Computed values

compound & symmetry & system & functional & volume [Å³ per atom] & experiment \\
\hline
Mg3F2Br4 & I4/mmm & biaxial ε_∥ = -1.2%, (001) plane & PBEsol & 25 & - \\
K3TaNb2O9 & P4mm & - & PBEsol & 13 & - \\
ordered Al0.75In0.25N & R-3m & under an applied pressure of 20 GPa & PBEsol & 9 & - \\
tetragonal BTO & P4mm & biaxial ε_∥ = -0.75%, (100) plane & CHGNet 0.3.0+D3(BJ) (machine-learned potential) & 13 & unstrained BaTiO3 (P4mm): volume 12.86 Å³/atom (diffraction) \\